Calculated properties

MN12-SX predicts that rhombohedral Cr2SrRb2O8 [R-3m] has a calculated bandgap energy of 4.58 eV.
LDA predicts that the cubic PdBi2 (110) surface [Fm-3m] (7.2 Å film) has a work function of 4.33 eV.
GGA-PBEsol predicts that hafnium at the niobium position in tetragonal NbLaO4 [I4_1/a] (25% Hf) (remark: doubtful: two programs disagree under PBEsol) has a calculated widest DOS gap near the Fermi level EF of 3.934 eV. As measured, undoped NbLaO4 (monoclinic fergusonite, C2/c) has a band gap of 4.35 eV (powder, UV-vis diffuse reflectance).
r²SCAN gives a neutral tungsten-on-titanium antisite defect (site 2 of 4) in monoclinic CrTi8WC10 [C2/m] (40-atom cell) an electronic density of states near the Fermi level (within about 0.4 eV) of 0.248 states/eV per atom, a spin polarisation near the Fermi level of 2.89 %, a total spin magnetic moment of the cell of 4.615 Bohr magnetons and a maximum spin magnetic moment on a single atom of 2.151 Bohr magnetons.